{"compound": "orthorhombic In2AlBAs4", "space_group": "Amm2, No. 38", "method": "PET-OMAD-S (machine-learned potential)", "E_form [eV/atom]": -0.03}
{"compound": "tetragonal La3ZnIn2", "space_group": "P4/mmm, No. 123", "method": "PET-MAD-S 1.6 (machine-learned potential)", "remark": "without LO-TO splitting", "ω_max(Γ) [cm⁻¹]": 116}
{"compound": "rhombohedral BaPt3", "space_group": "R-3m, No. 166", "system": "-4.5% [11-20] uniaxial strain, lateral dimensions fixed", "method": "HSE06", "theoretical E_gap [eV]": 0.00}
{"compound": "monoclinic ZnAlSiN3", "space_group": "P2_1, No. 4", "method": "PBEsol", "incompressibility [GPa]": 204}
{"compound": "hexagonal YPdSn", "space_group": "P-62m, No. 189", "method": "PBEsol", "ρ [g/cc]": 8.234, "avg. NN distance rNN [Å]": 2.850, "lattice parameter a [Å]": 7.449, "c-axis lattice parameter [Å]": 3.954, "average of the 11 shortest interatomic distances from the Y site [Å]": 3.150}
{"compound": "hexagonal MoN", "space_group": "P6_3/mmc, No. 194", "system": "pressurized to 6 GPa", "method": "r²SCAN", "average DOS within approximately ±0.2 eV of the Fermi level [states/eV per atom]": 0.353}
{"compound": "27R-SiC", "method": "r2SCAN0", "theoretical E_gap [eV]": 3.92, "observed": "SiC (6H): band gap 3.02 eV (below 5 K)"}
{"compound": "Ba4Te3S", "space_group": "Pm-3m", "method": "LDA", "remark": "doubtful: it includes the strain energy of another functional's geometry", "E_form [eV/atom]": -1.81}
{"compound": "cubic LiTiPdIn", "space_group": "F-43m, No. 216", "method": "PBEsol", "remark": "without LO-TO splitting", "ω_max(Γ) [cm⁻¹]": 400}
{"compound": "orthorhombic Sr2Ag", "space_group": "Pnnm, No. 58", "system": "pressurized to 1 GPa", "method": "r²SCAN", "average DOS within approximately ±0.2 eV of the Fermi level [states/eV per atom]": 0.687}
{"compound": "CsKLuInCl6", "space_group": "R3", "system": "on the lattice of CsKScInCl6", "method": "PBEsol", "static dielectric constant": 10.5}
{"compound": "rhombohedral LaPt2Si", "space_group": "R-3m, No. 166", "method": "PBEsol", "incompressibility [GPa]": 126}
{"compound": "monoclinic SrZnSO5", "space_group": "C2/c, No. 15", "method": "PBEsol", "remark": "without LO-TO splitting", "ω_max(Γ) [cm⁻¹]": 784}
{"compound": "tetragonal Ca3BN3", "space_group": "P4/mmm, No. 123", "method": "rev-vdW-DF2", "remark": "without LO-TO splitting", "ω_max(Γ) [cm⁻¹]": 1672}
{"compound": "tetragonal Pb3S2Se", "space_group": "P4/mmm, No. 123", "method": "HSE06", "remark": "doubtful: it includes the strain energy of another functional's geometry", "E_form [eV/atom]": -0.56}
{"compound": "InGa4As2Sb3", "space_group": "R3m", "system": "+1.5% uniaxial strain along [0001]", "method": "PET-OMat-S (machine-learned potential)", "strain energy Es [meV atom⁻¹]": 1.764, "applied uniaxial stress (σ > 0 for tension) [GPa]": 1.310}
{"compound": "rhombohedral La2Te2S", "space_group": "R-3m, No. 166", "method": "vdW-DF-C09", "remark": "without LO-TO splitting", "ω_max(Γ) [cm⁻¹]": 209}
{"compound": "rhombohedral Al4Ga2SbAs5", "space_group": "R3, No. 146", "method": "PBEsol", "longitudinal wave velocity of the polycrystalline aggregate [km s⁻¹]": 5.180, "transverse sound velocity vt of the polycrystalline aggregate [km s⁻¹]": 2.922, "Debye temperature from elastic constants [K]": 336.8}
{"compound": "orthorhombic Y2Ir2Cd", "space_group": "Immm, No. 71", "method": "LDA", "average DOS within approximately ±0.2 eV of the Fermi level [states/eV per atom]": 0.622}
{"compound": "tetragonal TiMoN", "space_group": "P4/nmm, No. 129", "method": "SG4", "theoretical E_gap [eV]": 0.00}
{"compound": "tetragonal Ca2ScO3Cl", "space_group": "P4/nmm, No. 129", "method": "r2SCAN+D3(BJ)-ATM", "lowest q = 0 optical phonon frequency ν_opt (minus sign if imaginary) [cm⁻¹]": -112.7, "mean high-frequency relative permittivity": 3.654, "static refractive index n(0) averaged over directions": 1.912, "refractive index difference ne − no": -0.001}
{"compound": "rhombohedral Ca2AuN", "space_group": "R-3m, No. 166", "method": "PBEsol", "second-order elastic constant C33 [GPa]": 110.2, "second-order elastic constant C44 [GPa]": 32.45, "Poisson's ratio (Voigt–Reuss–Hill average)": 0.278, "longitudinal wave velocity of the polycrystalline aggregate [km s⁻¹]": 4.113, "transverse sound velocity vt of the polycrystalline aggregate [km s⁻¹]": 2.280, "Debye temperature from elastic constants [K]": 280.7}
{"compound": "tetragonal GaAl4N2P3", "space_group": "I-4m2, No. 119", "system": "+1.6% equibiaxial strain in (001), other strain components zero", "method": "PBEsol", "lowest q = 0 optical phonon frequency ν_opt (minus sign if imaginary) [cm⁻¹]": 91.82}
{"compound": "tetragonal AgInTe2", "space_group": "I-42d, No. 122", "method": "PBEsol", "lowest q = 0 optical phonon frequency ν_opt (minus sign if imaginary) [cm⁻¹]": 30.56, "mean phonon thermal conductivity κph at a temperature of 300 K [W m-1 K-1]": 2.990, "κph(300 K) perpendicular to the c axis [W m-1 K-1]": 2.970, "directionally averaged lattice thermal conductivity at 300 K without isotope scattering [W m-1 K-1]": 3.002, "observed": "thermal conductivity 2.05 W/(m K) (polycrystal, 295 K, laser flash), thermal conductivity 0.8 W/(m K) (chalcopyrite, polycrystal, total thermal conductivity)"}